Computed values

W2VSnTe8 [P3m1] / rMS-RPBEl / net magnetization: 0.11 μ_B/atom
Fe2Co2Cu5Au3 [Cm], on the lattice of Fe2Co2Ni5Au3 / HISS / net magnetization: 0.90 μ_B/atom
Ru4Co2PdNi [Amm2], on the lattice of Fe4Co2PdNi / DFT (PBEsol) / net magnetization: 0.26 μ_B/atom
FeCoNi6 [Cmcm] / r2SCAN meta-GGA / net magnetization: 1.17 μ_B/atom
WMnPd4 [P4/mmm] / SCAN (remark: not the ground state) / net magnetization: 0.78 μ_B/atom
CsPrS2 [R-3m] / PBEsol+SOC / net magnetization: 0.49 μ_B/atom
Ru2Co2Cu2AlGa [P4mm] / HSE06 hybrid DFT / net magnetization: 0.62 μ_B/atom
MnNi2Sb [P4/mmm] / SOGGA11 / net magnetization: 0.00 μ_B/atom; vs measured: MnNi2Sb (Fm-3m): saturation moment per atom 0.925 μB (low-temperature magnetization)